[rev-vdW-DF2] FeGa2S4 (P-3m1): enthalpy of formation = -0.63 eV per atom
[optB88-vdW] pyrite-type PdSe₂, point defect Co_Pd, substituted fraction x = 1/8 (remark: doubtful: it includes the strain energy of another functional's geometry): substitution energy = 0.08 eV
[PBE+D3(BJ)] Sb₂Se₂Te (#166), 2D sheet, number of layers: 2: ionization energy = 5.06 eV
[LAK] Sr₄Se₃S (#221): electron effective mass = 0.42 m_0
[PET-OMAD-S (machine-learned potential)] W₂Ti₂C₃Si (#164): enthalpy of formation = -0.52 eV per atom
[PBE+D3(BJ)] Pt₃TeS₃Se₂ (#8), point defect Se_S (q = 0) (site 2 of 3), periodic cell with 27 atoms (remark: doubtful): DOS within ~0.4 eV of EF = 0.242 states/eV per atom
[PBEsol] HfTaC₂ (110) (#123), film 9.0 angstroms in thickness: DOS within ~0.2 eV of EF = 0.218 states/eV per atom
[PET-MAD-S 1.6+D3(BJ) (machine-learned potential)] GaS (#166): cell volume per atom = 21.4 Å³ per atom; vs experiment: GaS (P63/mmc): volume = 21.57 Å³/atom (diffraction)
[SCAN] orthorhombic AgInS₂ (010), film 8.2 angstroms in thickness: EA = 4.50 eV
[LDA] YScInN3 (Imm2), (010) surface, 9.4 Å film: ionization energy = 3.99 eV
[PBEsol] LiAg₃ (#225): cell volume per atom = 16.2 Å³ per atom
[HSEsol] MnPtSe₃S, 2D sheet (remark: doubtful): EA = 5.49 eV
[r2SCAN+D3(BJ)] H₄SnN₂F₂ (#12), 2D sheet, number of layers: 2: electron effective mass = 0.42 m_0
[HSE06@PBE] Ge₂Sb₂S₅ (#164), 2D sheet, number of layers: 2: calculated bandgap energy = 0.77 eV
[PBE] Ag₁₀P₂S₈ICl₃ (#8): energy relative to the composition-weighted average of Ag₅PS₄Cl₂ and Ag₅PS₄I₂ in their Amm2 forms = -0.069 meV per atom
[PBE] D03 Fe₃Si (remark: doubtful: the average over energy may be far from the value at the Fermi level itself, and can even change the other way): spin polarisation of the electronic states near the Fermi level = 29.52 %
[PBE] SnGe₄Te₅ (010) (#8), film 4.2 angstroms in thickness: ionization energy = 4.34 eV
[r²SCAN] monoclinic ZrO2 (P21/c): cell volume per atom = 11.8 Å³ per atom; vs experiment: volume = 11.74 Å³/atom (diffraction)
[HSE06@PBE] LiAgF2 (P63/mmc), (11-20) surface, 7.3 Å film: EA = 4.16 eV
[r²SCAN] LaRu₂P₂ (101) (#139), film 7.5 angstroms in thickness: DOS within ~0.2 eV of EF = 0.724 states/eV per atom
[PBE] Hf₃Ti₂CN₄ (#160): enthalpy of formation = -1.59 eV per atom
[PBE] W3Mo (Cmmm), (010) surface, 6.7 Å film: work function = 4.91 eV
[rev-vdW-DF2] Ge2SbAlSe5 (P3m1): enthalpy of formation = -0.40 eV per atom
[PBEsol] MgInAlO₄ (112̄0) (#160), film 4.9 angstroms in thickness: calculated minimum direct band gap = 1.731 eV
[MACE-MPA-0 (machine-learned potential)] Si3C2Ge (I-4m2) (remark: doubtful: it relaxed to a cell whose proportions differ from the given one's by over 8%): elastic tensor component C44 = 69.62 GPa
[MACE-MPA-0 (machine-learned potential)] Cd₂TeSe (#115): bulk modulus B = 36 GPa
[PBEsol] ε-FeSi (001), film 11.1 angstroms in thickness (remark: doubtful): average distance from each atom to its closest neighbor = 2.269 Å, separation of the film's two opposite outermost atomic planes = 9.535 Å, smallest interatomic separation = 2.250 Å
[PBE] InSn₂ (001) (#4), film 9.0 angstroms in thickness: surface energy per unit area = 0.36 J m-2
[LDA] K4NaCl5 (Immm), (010) surface, 12.3 Å film: ionization energy = 6.24 eV
[HSE06@PBE] monoclinic In₂Ge₂O₇ (110), film 16.0 angstroms in thickness: calculated bandgap energy = 3.17 eV; vs experiment: bulk In2Ge2O7 (C2/m): band gap = 4.43 eV
[PBE] SnSiO₄ (100) (#4), film 9.3 angstroms in thickness: ionization energy = 8.11 eV
[PBE+D3] MgCdHgTe₃ (#21): enthalpy of formation = -0.43 eV per atom